DFT results

## Y2GeSiO7 [Cm]
GGA-PBEsol results
remark: without LO-TO splitting
highest-frequency Γ mode without LO–TO splitting: 1010 cm-1

## SiGe [P63/mmc]
vdW-DF-C09 results
remark: without LO-TO splitting
highest-frequency Γ mode without LO–TO splitting: 244 cm-1
experimental value: Si0.5Ge0.5 (diamond-type random alloy, Fd-3m): highest zone-centre phonon 490 cm⁻¹ (film, 300 K, Raman scattering)

## hcp Ni [P63/mmc], (0001) in-plane biaxial strain of -1.5%
EAM (force field) results
remark: without LO-TO splitting
highest-frequency Γ mode without LO–TO splitting: 333 cm-1

## trigonal Al2NP [P3m1], at p = 15 GPa
PET-OMAD-S+D3(BJ) (machine-learned potential) results
remark: without LO-TO splitting
highest-frequency Γ mode without LO–TO splitting: 796 cm-1